Simulation summary

PBE gives orthorhombic strontium tin selenide (SrSn2Se4) (Fdd2) a heat of formation of -0.8 eV/atom.

LAK predicts that Mg3Cd (P63/mmc) has a heat of formation of 0.0 eV/atom. In the lab, it shows a formation enthalpy of -22.6 kJ/mol for Mg3Cd (298 K).

optB88-vdW predicts that tetragonal Cd3As2 (cadmium arsenide) (I4_1/acd) has a mean atomic volume of 27 Å³ per atom. Experiment gives it a volume of 25.36 Å³/atom (100 K, diffraction).

LDA gives rock-salt KCl (Fm-3m) a C33 of 59.4 GPa, a C44 of 6.4 GPa and a C66 of 6.4 GPa. Experiment gives KCl (Fm-3m) a C44 of 6.2 GPa (rock-salt, single crystal, 293 K).